Calculated properties

Q: What does r2SCAN+rVV10 give for GeSbAsSe5 (space group Pna21)?
A: The mean atomic volume is 27 Å3/atom.

Task: estimate the r2SCAN+rVV10 result for PdSe (palladium monoselenide) (space group R-3m).
Answer: mean atomic volume 19 Å3/atom
Experiment gives PdSe (P42/mbc) a volume of 19.50 Å³/atom (153 K, diffraction).

Q: What does r2SCAN+U+rVV10 give for Ta2MoO7 (space group P1)?
A: The mean atomic volume is 12 Å3/atom.

Task: estimate the r2SCAN+rVV10 result for BiSbS (space group C2/m).
Answer: mean atomic volume 29 Å3/atom